## ScGa2 (P6/mmm, hexagonal)
r2SCAN+rVV10 results
volume: 17.3 Å³ per atom
experiment: ScGa2 (Imma): volume 18.06 Å³/atom (diffraction)